DFT results

When Co4Ru5 in I4/mmm (+1% uniaxial strain along [110]) is calculated with r²SCAN, the volume is 12 Å³ per atom.

We ran HSE06+D3(BJ) on C5H6N2O5 in P-1 (under an applied pressure of 1 GPa) and found that its volume is 9 Å³ per atom. In experiments on C5H6N2O5 (P-1) at ambient pressure, the volume is 9.51 Å³/atom (298 K, diffraction).

When Ta5Cr4 in I4/mmm (-1% biaxial strain in the (110) plane) is calculated with SevenNet-l3i5 (machine-learned potential), the volume is 15 Å³ per atom.

We ran PET-MAD-S 1.6 (machine-learned potential) on AgCa2GaS4 in Pmn2_1 and found that its volume is 26 Å³ per atom.

When MnGaAl3 in Imma (magnetic ordering: ferromagnetic) is calculated with SOGGA, the volume is 15 Å³ per atom.

When wolframite InTaO4 in P2/c is calculated with HSE, the volume is 12 Å³ per atom. Measurements on it find a volume of 11.98 Å³/atom (diffraction).

We ran r²SCAN on Co2Ni2PtAl5 in P2/m and found that its volume is 12 Å³ per atom.

When C20H17N3O3 in P1 (at 1 GPa) is calculated with rVV10, the volume is 9 Å³ per atom. Experiment gives C20H17N3O3 (P1) at ambient pressure a volume of 10.45 Å³/atom (293 K, diffraction).

We ran PET-OMAD-S+D3(BJ) (machine-learned potential) on wurtzite ZnTe (-2% uniaxial deformation along [11-20]) and found that its volume is 27 Å³ per atom. In the lab, unstrained ZnTe (P63mc) shows a volume of 27.59 Å³/atom (diffraction).

We ran r²SCAN on CsRb3Gd4O8 in R-3m and found that its volume is 18 Å³ per atom.

When Hf4SnS6Se4 in P3m1 (under an applied pressure of 0.5 GPa) is calculated with r2SCAN+D3(BJ), the volume is 23 Å³ per atom.

We ran PET-OMat-S (machine-learned potential) on SnGe3 in R3m (at 1.5 GPa) and found that its volume is 26 Å³ per atom.

We ran MACE-MPA-0 (machine-learned potential) on Sr3Cr2O8 in R-3m (+0.75% uniaxial deformation along [0001]) and found that its volume is 15 Å³ per atom. In experiments on unstrained Sr3Cr2O8 (R-3m), the volume is 13.89 Å³/atom (diffraction).

When Ba4As2S in Fd-3m is calculated with PBEsol+D3(BJ), the volume is 41 Å³ per atom.

When Cd5ZnSSe5 in P3m1 (biaxial ε∥ = -3%, (0001) plane) is calculated with Stillinger-Weber (force field), the volume is 25 Å³ per atom.

We ran GGA-PBEsol on Sc2RuPt in Fm-3m and found that its volume is 16 Å³ per atom.